Simulation summary

Task: estimate the PBE+D3(BJ) result for La8O4Se3S5 [P1] (remark: doubtful: it includes the strain energy of another functional's geometry).
Answer: formation energy from the elements -2.8 eV per atom

Task: estimate the HSE06@PBE result for corundum-type In2S3(10-11) (8.2 Å thick film).
Answer: theoretical energy gap 2.2 eV
When bulk In2S3 (β, I41/amd) is measured, the band gap is 2.0 eV (direct).

Q: What does PBE give for orthorhombic NiGe [Pnma]?
A: The lattice constant a is 5.393 Å, the lattice parameter b is 3.486 Å, the cell parameter along the c axis is 5.842 Å, the density is 7.944 g/cm3, the mean nearest-neighbour distance is 2.353 Å and the shortest interatomic distance is 2.353 Å.
In the lab, it shows a = 5.4, b = 3.45, c = 5.85 Å (powder, X-ray diffraction, on the paper's own axes).

Q: What does LDA give for a two-dimensional crystal of rhombohedral WS2 (5 ML)?
A: The theoretical energy gap is 0.9 eV.
Experimentally, WS2 (R3m) has an optical gap of 1.95 eV (film, 1 layer, 295 K, micro-photoluminescence peak).